rev-vdW-DF2 run on ZnTaSi2 (space group P4/mmm, #123) finished: V/N = 14.9 Å^3/atom
PBEsol run on L12 PbPt3 finished: V/N = 16.8 Å^3/atom [expt.: volume 16.71 Å³/atom (diffraction)]
r2SCAN+SOC run on Ga2AgLiS4 (space group I-4, #82) finished: V/N = 20.8 Å^3/atom
PBEsol run on tau-MnAl (space group P4/mmm), -1.6% biaxial strain in the (110) plane finished: electronic density of states near the Fermi level (within about 0.2 eV) = 0.545 states/eV per atom, average band velocity magnitude at EF = 4.563 10⁵ m/s, spin polarisation of the electronic states near the Fermi level = -39.81 %, largest local magnetic moment (spin contribution) = 2.254 Bohr magnetons, strain energy Es = 4.849 meV per atom, avg. in-plane stress (+ = tension) = -3.748 GPa [expt.: unstrained MnAl (τ, P4/mmm): ordered moment 1.94 μB (for Mn)]